Computed values

Fe4GeSi3 (#146), +2% biaxial strain parallel to (0001) by GGA-PBE → lattice parameter a 6.495 Å, c-axis lattice parameter 7.774 Å, mass density 6.670 g/cm3, average nearest-neighbor distance ⟨dNN⟩ 2.317 Å, smallest first-neighbour distance of silicon 2.316 Å, largest Si–ligand distance in the first coordination shell 2.847 Å
Eu2IrGa3 (#194) by PBE+U → lattice parameter a 5.740 Å, c-axis lattice parameter 8.791 Å [experiment: a = 5.678, c = 8.691 Å (293 K, Guinier X-ray powder diffraction)]